Simulation summary

LDA gives the Ti-Co compound TiCo (space group P-6m2) a D(E) averaged from about 0.2 eV below to about 0.2 eV above EF of 1.309 states/eV per atom and an average vF of 2.279 10⁵ m/s.
revPBE gives the niobium nitride NbN (space group Fm-3m) a D(E) averaged from about 0.2 eV below to about 0.2 eV above EF of 0.481 states/eV per atom.
PBE predicts that Hg (space group R-3m) has a D(E) averaged from about 0.2 eV below to about 0.2 eV above EF of 0.260 states/eV per atom, an average vF of 10.61 10⁵ m/s, a C11 of 14.53 GPa, a C12 of 9.25 GPa, a C13 of 11.50 GPa and a C33 of 9.55 GPa.
r2SCAN predicts that the hafnium zinc germanide HfZn2Ge (space group P4/mmm) has a D(E) averaged from about 0.2 eV below to about 0.2 eV above EF of 0.339 states/eV per atom, an average vF of 7.722 10⁵ m/s, a GH of 59.85 GPa, an E_VRH of 153.0 GPa, a C11 of 205.4 GPa and a C12 of 84.72 GPa.
PBEsol gives the Ti-Ga-Al compound Ti2GaAl (space group Pmmm) (ε_biax = +2% in the (001) plane) a D(E) averaged from about 0.2 eV below to about 0.2 eV above EF of 0.846 states/eV per atom, a strain energy per atom of 8.654 meV/atom and a mean biaxial stress (tension positive) of 4.382 GPa.
WC predicts that SiTi (space group I-4m2) (on the lattice of SiSn) has a D(E) averaged from about 0.2 eV below to about 0.2 eV above EF of 0.545 states/eV per atom and an average vF of 2.967 10⁵ m/s.
vdW-DF-cx gives Mo3TiCN3 (space group P3m1) (ε_biax = -1.6% in the (0001) plane) a D(E) averaged from about 0.2 eV below to about 0.2 eV above EF of 0.291 states/eV per atom, a strain energy per atom of 11.87 meV/atom and a mean biaxial stress (tension positive) of -12.51 GPa.
PBE gives the tin carbide SnC (space group P-6m2) a D(E) averaged from about 0.2 eV below to about 0.2 eV above EF of 0.484 states/eV per atom, an average vF of 7.852 10⁵ m/s and a relative energy vs. the P63mc polymorph of 837.2 meV/atom.
PBE gives EuCa (space group P4/mmm) (remark: not the ground state; doubtful) a D(E) averaged from about 0.2 eV below to about 0.2 eV above EF of 1.541 states/eV per atom and a spin polarization P close to the Fermi level of 42.05 %.
PBEsol predicts that TiAl3-type Ga3Nb (5 GPa) has a D(E) averaged from about 0.2 eV below to about 0.2 eV above EF of 0.153 states/eV per atom and an average vF of 3.673 10⁵ m/s.
PBE gives the Ti-Nb-Ni-Al compound TiNbNi4Al2 (space group R-3m) a D(E) averaged from about 0.2 eV below to about 0.2 eV above EF of 0.840 states/eV per atom.
PBEsol gives Co3PdPt3 (space group R3) (on the lattice of Co3PdNi3) a D(E) averaged from about 0.2 eV below to about 0.2 eV above EF of 1.048 states/eV per atom, a spin polarization P close to the Fermi level of -13.33 % and a maximum site-projected spin moment of 1.528 μB.
r2SCAN gives the Cu-Al compound Cu2Al3 (space group P-3m1) (ε_biax = -1.6% in the (0001) plane) a D(E) averaged from about 0.2 eV below to about 0.2 eV above EF of 0.200 states/eV per atom, a strain energy per atom of 6.993 meV/atom and a mean biaxial stress (tension positive) of -4.979 GPa.
Measurements on GaAs (F-43m) find a shear modulus of 46.6 GPa. Measurements on GaAs (zincblende, F-43m) find a Young's modulus of 120.4 GPa (isotropic polycrystal average). LDA gives rocksalt GaAs a D(E) averaged from about 0.2 eV below to about 0.2 eV above EF of 0.533 states/eV per atom, an average vF of 9.754 10⁵ m/s, a GH of 25.86 GPa, an E_VRH of 70.65 GPa and a ΔE relative to the WZ phase of 259.9 meV/atom.
r2SCAN+D3(BJ) gives Zn3Sb2 (space group Pn-3m) (remark: doubtful) a D(E) averaged from about 0.2 eV below to about 0.2 eV above EF of 0.192 states/eV per atom.
PBEsol predicts that the rubidium carbide RbC8 (space group P6/mmm) (ε_biax = +3% in the (0001) plane) has a D(E) averaged from about 0.2 eV below to about 0.2 eV above EF of 0.224 states/eV per atom, a strain energy per atom of 45.43 meV/atom and a mean biaxial stress (tension positive) of 17.95 GPa.
r2SCAN gives bcc Cs ([001] axis strained uniaxially by -0.8%) a D(E) averaged from about 0.2 eV below to about 0.2 eV above EF of 1.181 states/eV per atom and an average vF of 6.144 10⁵ m/s.
MS2 predicts that the Sc-Hf-Nb compound ScHf2Nb (space group Pmm2) has a D(E) averaged from about 0.2 eV below to about 0.2 eV above EF of 0.857 states/eV per atom and an average vF of 3.116 10⁵ m/s.
SCAN gives the potassium lanthanum ruthenium oxide KLaRu2O6 (space group P4/mmm) (applied [100]–[001] shear of +6.75%) a D(E) averaged from about 0.2 eV below to about 0.2 eV above EF of 0.712 states/eV per atom.
PW91 predicts that delafossite CoPdO2 (space group R-3m) ([11-20] axis strained uniaxially by -1%) (remark: doubtful) has a D(E) averaged from about 0.2 eV below to about 0.2 eV above EF of 0.185 states/eV per atom.
In experiments on unstrained Co5La (P6/mmm), the ordered moment is 1.6 μB (for Co, 293 K, time-of-flight neutron powder diffraction). LDA predicts that CaCu5-type Co5La ([1-100] axis strained uniaxially by +1%) has a D(E) averaged from about 0.2 eV below to about 0.2 eV above EF of 1.746 states/eV per atom, a spin polarization P close to the Fermi level of -68.72 % and a maximum site-projected spin moment of 1.412 μB.
PBE gives Ca2ScBiO6 (space group P4/mmm) (on the lattice of Sr2ScBiO6) (remark: doubtful) a D(E) averaged from about 0.2 eV below to about 0.2 eV above EF of 0.050 states/eV per atom.
r2SCAN gives the Sc-Zr-Ta-V compound ScZrTaV (space group Pmm2) (ε_biax = +2.25% in the (001) plane) a D(E) averaged from about 0.2 eV below to about 0.2 eV above EF of 1.072 states/eV per atom and an average vF of 3.122 10⁵ m/s.
WC gives CoRu2Ni (space group P-6m2) a D(E) averaged from about 0.2 eV below to about 0.2 eV above EF of 1.469 states/eV per atom, an average vF of 2.669 10⁵ m/s and a maximum site-projected spin moment of 0.000 μB.
LAK gives the mercury sulfide HgS (space group P3121) (4 GPa) a D(E) averaged from about 0.2 eV below to about 0.2 eV above EF of 0.264 states/eV per atom.
LDA gives the molybdenum rhenium selenide MoReSe4 (space group P-6m2) (in the unit cell of MoReS4) a D(E) averaged from about 0.2 eV below to about 0.2 eV above EF of 0.458 states/eV per atom.
PBEsol predicts that the Sr-Hg-Cd-In compound Sr2Hg4CdIn (space group R-3m) has a D(E) averaged from about 0.2 eV below to about 0.2 eV above EF of 0.431 states/eV per atom.
TPSS gives SnSbBr (space group P3m1) a D(E) averaged from about 0.2 eV below to about 0.2 eV above EF of 0.272 states/eV per atom and an average vF of 3.009 10⁵ m/s.
PBEsol predicts that the Ni-Fe compound NiFe (space group R-3m) (remark: doubtful) has a D(E) averaged from about 0.2 eV below to about 0.2 eV above EF of 0.979 states/eV per atom.
revTPSS predicts that Pb2ZrRuO6 (space group Fm-3m) (at 8 GPa) has a D(E) averaged from about 0.2 eV below to about 0.2 eV above EF of 0.268 states/eV per atom, a spin polarization P close to the Fermi level of -96.71 % and a maximum site-projected spin moment of 1.403 μB.
vdW-DF2 gives WGeSi (space group I4mm) a D(E) averaged from about 0.2 eV below to about 0.2 eV above EF of 0.170 states/eV per atom and an average vF of 4.842 10⁵ m/s.
Experimentally, Ir (Fm-3m) has a shear modulus of 210 GPa (fcc, 298 K, annealed), a Young's modulus of 517 GPa (polycrystal, annealed), a C11 of 596 GPa (0 K) and a C12 of 242 GPa (fcc, 298 K). PBEsol gives Ir a D(E) averaged from about 0.2 eV below to about 0.2 eV above EF of 0.897 states/eV per atom, an average vF of 8.001 10⁵ m/s, a GH of 243.6 GPa, an E_VRH of 604.3 GPa, a C11 of 646.5 GPa and a C12 of 258.4 GPa.